Simulation summary

Q: What does MACE-MPA-0 (machine-learned potential) give for BaPdSiGe2 in I4mm (+1% biaxial strain in the (100) plane)?
A: The atomic volume is 21.9 Å3/atom.

Q: What does LDA give for InGa₂BSb₄ in #160?
A: The atomic volume is 27.0 Å3/atom.

Task: estimate the r2SCAN-L result for Au₃Al in #187.
Answer: atomic volume 17.6 Å3/atom

Task: estimate the PBEsol result for zinc-blende CdS in F-43m.
Answer: atomic volume 24.8 Å3/atom
Measurements on it find a volume of 24.81 Å³/atom (diffraction).

Q: What does HISS give for WS₃ in #130?
A: The atomic volume is 25.4 Å3/atom.

Task: estimate the PBEsol result for SbNbO₄ in #36.
Answer: atomic volume 13.8 Å3/atom
Experimentally, SbNbO4 (Pna21) has a volume of 13.47 Å³/atom (diffraction).

Q: What does PBEsol give for Sr₂AuSi in #38?
A: The atomic volume is 28.3 Å3/atom.

Task: estimate the WC result for AlRuGa in #63.
Answer: atomic volume 14.0 Å3/atom